HSEsol predicts that rhombohedral thallium arsenic selenide in R3m has an enthalpy of formation of -0.32 eV/atom.
vdW-DF3-opt2 gives spinel cadmium ferrite an enthalpy of formation of -1.29 eV/atom. In experiments on it, the formation enthalpy is -1065 kJ/mol (298 K).
LAK predicts that alpha-nickel(II) sulfide in P6<sub>3</sub>/mmc has an enthalpy of formation of -0.60 eV/atom. In the lab, it shows a formation enthalpy of -92.8 kJ/mol (NiAs type, 298 K).
r2SCAN meta-GGA predicts that wurtzite zinc sulfide has an enthalpy of formation of -0.98 eV/atom. Measurements on ZnS (phase not stated) find a formation enthalpy of -206 kJ/mol (298 K).
HSEsol predicts that tetragonal triuranium silicide in I4/mcm has an enthalpy of formation of -0.32 eV/atom. When it is measured, the formation enthalpy is -22 kcal/mol (298 K).
BLYP gives orthorhombic Ba<sub>2</sub>SmInSe<sub>5</sub> in Cmc2<sub>1</sub> an enthalpy of formation of -1.70 eV/atom.
r2SCAN+rVV10 gives hexagonal Sc<sub>2</sub>Al in P6<sub>3</sub>/mmc an enthalpy of formation of -0.38 eV/atom.
DFT (PBEsol) gives hexagonal ferric selenite in P6<sub>3</sub>/m an enthalpy of formation of -0.94 eV/atom. In experiments on Fe2(SeO3)3 (phase not stated), the formation enthalpy is -1706.2 kJ/mol (298 K).
DFT-LDA gives C14 Laves phase NbFe2 in P63/mmc an enthalpy of formation of -0.17 eV/atom. When it is measured, the formation enthalpy is -14.7 kcal/mol, or -0.212 eV/atom (298 K).
rev-vdW-DF2 predicts that ZrPd in Cmcm has an enthalpy of formation of -0.68 eV/atom. Experimentally, ZrPd (Cm) has a formation enthalpy of -0.6353 eV/atom (high-temperature mixing calorimetry at 1400 K).
r2SCAN+rVV10 predicts that orthorhombic manganese(III) oxide in Pbca has an enthalpy of formation of -2.13 eV/atom. In experiments on it, the formation enthalpy is -958 kJ/mol, or -1.99 eV/atom (orthorhombic).
revTPSS gives YSAG (yttrium scandium aluminum garnet) an enthalpy of formation of -3.46 eV/atom.
B3LYP predicts that rhombohedral silver tantalate in R3c has an enthalpy of formation of -2.25 eV/atom.
vdW-DF-cx gives orthorhombic Cs<sub>2</sub>CuNbSe<sub>4</sub> in Fddd an enthalpy of formation of -0.98 eV/atom.
DFT (PBEsol) gives orthorhombic NaIn(TeO<sub>3</sub>)<sub>2</sub> in Pbca an enthalpy of formation of -1.36 eV/atom.
vdW-DF3-opt2 gives SrZrO3 in Pnma an enthalpy of formation of -3.54 eV/atom. Measurements on it find a formation enthalpy of -1767.3 kJ/mol (298 K).
PBE+U gives CoTiO3 in R-3 an enthalpy of formation of -2.54 eV/atom. Measurements on CoTiO3 (R-3) find a formation enthalpy of -1208 kJ/mol (298 K, Kubaschewski's thermochemical tables).
BLYP gives Cs3Sb2Br9 in P-3m1 an enthalpy of formation of -1.23 eV/atom.
DFT (PBE) predicts that barringerite (diiron phosphide) has an enthalpy of formation of -0.47 eV/atom. In experiments on Fe2P (P-62m), the formation enthalpy is -160.2 kJ/mol (298 K).
BLYP predicts that rock-salt samarium monosulfide in Fm-3m (4f electrons in the valence) has an enthalpy of formation of -2.24 eV/atom. Measurements on it find a formation enthalpy of -103.2 kcal/mol (298 K).
r2SCANh predicts that hexagonal Lu<sub>5</sub>Si<sub>3</sub> in P6<sub>3</sub>/mcm has an enthalpy of formation of -0.77 eV/atom.
DFT (PBE) gives CuSCN in Pbca an enthalpy of formation of 0.18 eV/atom.
rVV10 gives TiFe in Pm-3m an enthalpy of formation of -0.45 eV/atom. As measured, it has a formation enthalpy of -0.233 eV per atom (at 298 K, by solution calorimetry).
DFT-LDA gives rock-salt potassium bromide in Fm-3m an enthalpy of formation of -1.77 eV/atom. As measured, KBr (Fm-3m) has a formation enthalpy of -393.8 kJ/mol (B1, 298.15 K).
r2SCANh predicts that KBH4 in P42/nmc has an enthalpy of formation of -0.46 eV/atom. Experimentally, KBH4 (Fm-3m) has a formation enthalpy of -227.4 kJ/mol (298 K).
HSE06+D3 predicts that Cs2ZnSn3Se8 in P212121 has an enthalpy of formation of -0.79 eV/atom.
BEEF-vdW, with its ensemble's spread predicts that TaCl4 in C2/m has an enthalpy of formation of -1.44 eV/atom. In experiments on it, the formation enthalpy is -705 kJ/mol (monoclinic, 298 K).
HSEsol gives Lu2O3 in Ia-3 an enthalpy of formation of -3.78 eV/atom. Measurements on it find a formation enthalpy of -449 kcal/mol.
DFT-LDA gives calcium oxide an enthalpy of formation of -3.34 eV/atom. In experiments on it, the formation enthalpy is -151.9 kcal/mol (rock-salt, 298 K).
RPBE gives gamma-Ni<sub>31</sub>Si<sub>12</sub> an enthalpy of formation of -0.46 eV/atom. As measured, it has a formation enthalpy of -1850 kJ/mol, or -0.4459 eV/atom.
r2SCANh predicts that rhombohedral scandium chloride in R-3 has an enthalpy of formation of -2.48 eV/atom. As measured, it has a formation enthalpy of -930 kJ/mol (298 K, thermochemical tables).
DFT-LDA predicts that Mg2Pb in Fm-3m has an enthalpy of formation of -0.13 eV/atom. As measured, it has a formation enthalpy of -52.72 kJ/mol (antifluorite, 300 K).